With DFT-r2SCAN, we obtain for Ge7Si (Cmm2) (-1% biaxial strain in the (001) plane) an E_strained − E_unstrained of 2.880 meV/atom and an average in-plane normal stress (+ tensile, − compressive) of -1.910 GPa. Calculations on Ga₃Mn₅ (P6₃/mcm) with WC yield a density of states N(E) averaged over approximately EF ± 0.4 eV of 0.783 states/eV per atom, a DOS spin polarization near EF of -18.62 % and a largest local spin magnetic moment μ_spin of 3.196 μ_B. Calculations on Al₃As₅Ga₂ (I-4m2) ((001) biaxial strain, ε = -0.8%) with GFN1-xTB (tight binding) yield a cell volume per atom of 22.4 Å3/atom. Calculations on α-iron (external pressure of 2 GPa) with DFT-PBE yield a ΘD (elastic) of 487.0 K. Measurements on Fe (Im-3m) at ambient pressure find a Debye temperature of 470 K (compiled low-temperature limit). With MACE-MPA-0 (machine-learned potential), we obtain for rock-salt NaF (Fm-3m) (+4.5% shear strain between [001] and [110]) an E_strained − E_unstrained of 2.292 meV/atom and a σ_shear of 1.204 GPa. Calculations on PbSn3O8 (Cmmm) with DFT-PBE yield a cell volume per atom of 13.3 Å3/atom. Calculations on F₃La₂N₃Y₂ (Pm) (under uniaxial strain of -0.8% in the [001] direction) with SevenNet-0 (machine-learned potential) yield a cell volume per atom of 17.4 Å3/atom. Calculations on a 2D form of BrFN₂Ti₂ (biaxial strain ε∥ = +1%) with DFT-PBEsol yield an avg. NN distance rNN of 2.101 angstrom, an out-of-plane distance between the outermost atoms of 4.833 angstrom, a shortest bond length from N to its first coordination sphere of 1.984 angstrom and a distance from N to its farthest first-shell neighbor of 2.013 angstrom. With DFT-PBE, we obtain for NbO₄W (Pmn2₁) ((001) biaxial strain, ε = +2.4%) a density of states N(E) averaged over approximately EF ± 0.4 eV of 0.463 states/eV per atom, an E_strained − E_unstrained of 11.89 meV/atom and an average in-plane normal stress (+ tensile, − compressive) of 6.895 GPa. With DFT-PBE, we obtain for Hg₃STe₂ (P3m1) a calculated bandgap of 0.00 eV. Calculations on aluminum nitride (AlN) (P6₃/mmc) with DFT (LDA) yield an electron effective mass m* of 0.30 m₀. Calculations on PdNi2 (P63/mmc) with DFT-PBEsol yield a lattice parameter along the a axis of 4.129 angstrom, a c lattice constant of 4.937 angstrom, a ρ of 10.20 g/cm3 and an avg. NN distance rNN of 2.412 angstrom.